Calculated properties

LaY3Ge3 (R3c)
functional: DFT (r2SCAN)
volume per atom: 26 Å³/atom

Ti6PdZn (Pm-3)
functional: optB88-vdW
volume per atom: 16 Å³/atom

LaGdUO6 (Imm2)
functional: DFT (r2SCAN)
volume per atom: 14 Å³/atom

CaNdScO4 (Pnma)
functional: DFT (r2SCAN)
volume per atom: 13 Å³/atom

K6Na3Al3H4F14 (Immm)
functional: DFT (r2SCAN)
volume per atom: 13 Å³/atom

Na18Ca2Mg20RhBi19 (P4)
functional: r2SCAN+rVV10
volume per atom: 28 Å³/atom

Ca5Pd2Ge (I4/mcm)
functional: DFT (r2SCAN)
volume per atom: 26 Å³/atom

Pb2GeO4 (P4_2/mbc)
functional: DFT (r2SCAN)
volume per atom: 16 Å³/atom

Ra4TiO6 (R-3c)
functional: DFT (r2SCAN)
volume per atom: 19 Å³/atom

CdB2O4 (P63)
functional: hybrid DFT (HSE06)
volume per atom: 9 Å³/atom

monoclinic Bi4Ti3O12
functional: DFT (r2SCAN)
volume per atom: 13 Å³/atom
observed: Bi4Ti3O12 (Fmmm): volume 12.97 Å³/atom (diffraction)

LaGe3 (Cmcm)
functional: DFT (r2SCAN)
volume per atom: 23 Å³/atom

MgInSnAs3 (Imm2)
functional: r2SCAN+rVV10
volume per atom: 28 Å³/atom

Ac3Ru4Ge13 (Pm-3n)
functional: DFT (r2SCAN)
volume per atom: 20 Å³/atom

Cu4Mg4NiO9 (C2/m)
functional: hybrid DFT (HSE06)
volume per atom: 10 Å³/atom

Rb3Ac2AuS4 (R-3m)
functional: DFT (r2SCAN)
volume per atom: 34 Å³/atom

ScHfCN (P4/nmm)
functional: DFT (r2SCAN)
volume per atom: 12 Å³/atom

Sc4ZrN5 (I4/m)
functional: r2SCAN+rVV10
volume per atom: 11 Å³/atom

MnFeCo2 (P4/nmm)
functional: DFT (r2SCAN)
volume per atom: 12 Å³/atom

AcNiIrInGa (P4/nmm)
functional: DFT (r2SCAN)
volume per atom: 20 Å³/atom

ZnNiSi2O6 (C2/c)
functional: r2SCAN+U
volume per atom: 10 Å³/atom

LiInSe2 (I4_1/amd)
functional: DFT (r2SCAN)
volume per atom: 22 Å³/atom

Hg3BeS4 (I-42m)
functional: DFT (r2SCAN)
volume per atom: 22 Å³/atom

Ti2WC3 (P-3m1)
functional: DFT (r2SCAN)
volume per atom: 10 Å³/atom